Simulation summary

CaBi4O9 [Cmc21]; HSE06 hybrid DFT; calculated E_g (direct): 1.20 eV; calculated energy gap including spin-orbit interaction: 1.19 eV
cubic Cu2O [Pn-3m]; HSE06 hybrid DFT; calculated E_g (direct): 1.96 eV; mass density: 6.05 g/cm3; energy relative to the most stable decomposition products: -13 meV per atom; vs experimental value: band gap 2.2 eV (0 K), density 6.1 g/cm³ (Cu2O type, 293 K, X-ray density)
orthorhombic AlGa2N3 [Imm2]; r2SCANh; calculated E_g (direct): 3.74 eV; calculated energy gap including spin-orbit interaction: 3.74 eV; mass density: 5.26 g/cm3; energy relative to the most stable decomposition products: 14 meV per atom; vs experimental value: AlGa2N3 (alloy, P63mc): band gap 4.09 eV (film, photoluminescence peak)
orthorhombic Ag3AsS4 [Pmn2_1]; HSE06 hybrid DFT; calculated E_g (direct): 1.65 eV; mass density: 4.74 g/cm3; energy relative to the most stable decomposition products: -10 meV per atom
y-Y2Si2O7; HSE06 hybrid DFT; calculated E_g (direct): 7.18 eV; calculated energy gap including spin-orbit interaction: 7.07 eV
Zr3SiO8 [P-43m]; HSE06 hybrid DFT; calculated E_g (direct): 5.63 eV; calculated energy gap including spin-orbit interaction: 5.59 eV
orthorhombic Hg2SiO4 [Pnma]; HSE06 hybrid DFT; calculated E_g (direct): 1.90 eV; mass density: 7.16 g/cm3; energy relative to the most stable decomposition products: 68 meV per atom
triclinic CuFe2P3O12 [P-1]; r2SCAN+U; calculated E_g (direct): 0.40 eV